{"formula": "La5AuS8 (lanthanum gold sulfide)", "sg": "#82", "xc": "PBEsol", "cell volume per atom [Å3/atom]": 22.6}
{"formula": "InGa5N5Sb", "sg": "#156", "xc": "HSE06", "computed electronic band gap [eV]": 0.00}
{"formula": "BeZnTe2 (beryllium zinc telluride)", "sg": "#26", "xc": "PET-OMat-S+D3(BJ) (machine-learned potential)", "remark": "without LO-TO splitting", "top zone-centre optical mode [cm-1]": 486}
{"formula": "MgCdZn2O4 (magnesium cadmium zinc oxide)", "sg": "#160", "xc": "PBEsol", "remark": "without LO-TO splitting", "top zone-centre optical mode [cm-1]": 604}
{"formula": "Ag2MgSiO4", "sg": "#12", "xc": "PBEsol", "K_0 [GPa]": 153}
{"formula": "intermetallic ReRh3", "sg": "#194", "xc": "r2SCAN", "mass per unit volume [g/cm³]": 14.83, "mean nearest-neighbour (NN) spacing [Å]": 2.660, "a-axis lattice constant [Å]": 5.443, "unit cell dimension c [Å]": 4.319, "average Re-site bond length (12 nearest neighbors) [Å]": 2.691}
{"formula": "Pt2B (platinum boride)", "sg": "#58", "xc": "HISS", "cell volume per atom [Å3/atom]": 12.8}
{"formula": "Ag2AlBSe4", "sg": "#82", "xc": "mBEEF", "enthalpy of formation [eV per atom]": -0.40}
{"formula": "ordered Cd0.8Hg0.2S", "sg": "#119", "xc": "PET-OMat-S (machine-learned potential)", "remark": "without LO-TO splitting", "top zone-centre optical mode [cm-1]": 273}
{"formula": "gold", "sg": "#166", "xc": "PET-OMAD-S (machine-learned potential)", "cell volume per atom [Å3/atom]": 16.9, "experiment": "Au (Fm-3m): volume 16.96 Å³/atom (diffraction)"}
{"formula": "Cu4SnPbS6 (copper tin lead sulfide)", "sg": "#8", "xc": "r2SCAN", "remark": "without LO-TO splitting", "top zone-centre optical mode [cm-1]": 326}
{"formula": "Ti6SeO5", "sg": "#189", "case": "-2% (10-10) biaxial strain", "xc": "r²SCAN+rVV10", "cell volume per atom [Å3/atom]": 10.5}
{"formula": "lithium aluminum disulfide", "sg": "#115", "xc": "TM", "enthalpy of formation [eV per atom]": -1.31}
{"formula": "LuCu2GaS4 (lutetium copper gallium sulfide)", "sg": "#82", "xc": "PBEsol", "electron band mass [m0]": 0.25}
{"formula": "intermetallic TiIrCu4", "sg": "#216", "xc": "PBEsol", "K_0 [GPa]": 206}
{"formula": "ordered Sn0.375Ge0.625", "sg": "#121", "xc": "HISS", "cell volume per atom [Å3/atom]": 21.5}
{"formula": "In2Al4P3Sb3", "sg": "#156", "xc": "r2SCAN", "a-axis lattice constant [Å]": 4.210, "unit cell dimension c [Å]": 20.73, "mass per unit volume [g/cm³]": 4.154, "mean nearest-neighbour (NN) spacing [Å]": 2.499, "shortest bond length from Al to its first coordination sphere [Å]": 2.359, "longest Al bond length in the first coordination shell [Å]": 2.660}
{"formula": "intermetallic TaAu4", "sg": "#139", "xc": "TASK", "near-Fermi-level density of states (DOS, window half-width ≈ 0.4 eV) [states/eV per atom]": 0.384}
{"formula": "Hg2Zn4S5Se", "sg": "#160", "case": "-1% (0001) biaxial strain", "xc": "r2SCAN", "remark": "without LO-TO splitting", "top zone-centre optical mode [cm-1]": 339}
{"formula": "intermetallic Zr3RuPt2", "sg": "#123", "xc": "HSE06", "computed electronic band gap [eV]": 0.00}
{"formula": "ZrVNbN3 (zirconium vanadium niobium nitride)", "sg": "#156", "xc": "optB88-vdW", "near-Fermi-level density of states (DOS, window half-width ≈ 0.2 eV) [states/eV per atom]": 0.626}
{"formula": "TaAlSeCl4", "sg": "#5", "xc": "DD-r²SCANH", "computed electronic band gap [eV]": 1.88}
{"formula": "cubic calcium metasilicate perovskite", "xc": "LDA", "lowest zone-center optical phonon frequency (negative if imaginary) [cm-1]": 225.5, "direction-averaged optical dielectric constant": 3.821, "direction-averaged n(0)": 1.955, "extraordinary minus ordinary refractive index": 0.000, "experiment": "CaSiO3 (wollastonite, P-1): refractive index 1.63 (at 589 nm, single value), size of the birefringence 0.014 (single crystal, at 589 nm)"}
{"formula": "FrSr2F5 (francium strontium fluoride)", "sg": "#139", "xc": "r2SCAN", "remark": "without LO-TO splitting", "top zone-centre optical mode [cm-1]": 347}
{"formula": "YSH", "sg": "P-6m2", "case": "-0.8% biaxial strain in the (11-20) plane", "xc": "r2SCAN", "computed electronic band gap [eV]": 2.12}
{"formula": "Zr6ScGa2O3", "sg": "C2/m", "xc": "HISS", "cell volume per atom [Å3/atom]": 16.7}
{"formula": "Hf2Ge (hafnium germanide)", "sg": "#140", "case": "+3% [001]/[110] shear strain", "xc": "TASK", "near-Fermi-level density of states (DOS, window half-width ≈ 0.2 eV) [states/eV per atom]": 0.276}
{"formula": "delta-Pd2Al3", "case": "+1% (11-20) biaxial strain", "xc": "SCAN", "near-Fermi-level density of states (DOS, window half-width ≈ 0.2 eV) [states/eV per atom]": 0.215, "elastic strain energy [meV/atom]": 2.509, "mean biaxial stress (tension positive) [GPa]": 2.677}
{"formula": "yttrium oxytelluride", "sg": "#139", "xc": "PBEsol", "Voigt–Reuss–Hill shear modulus [GPa]": 44.16, "Hill Young's modulus E_H [GPa]": 113.2, "C11 [GPa]": 195.8, "C12 [GPa]": 46.96, "C13 [GPa]": 43.25}
{"formula": "RbYSnBr6", "sg": "P312", "xc": "r²SCAN+SOC", "cell volume per atom [Å3/atom]": 40.1}
{"formula": "AlB2-type chromium diboride", "case": "+0.75% [1-100]/[11-20] shear strain", "xc": "r²SCAN+SOC", "computed electronic band gap [eV]": 0.00, "experiment": "unstrained CrB2 (P6/mmm): band gap 0 eV (a metal, no gap)"}
{"formula": "NbTi2", "sg": "Fd-3m", "xc": "mBEEF", "net magnetic moment μ [μB/atom]": 0.74}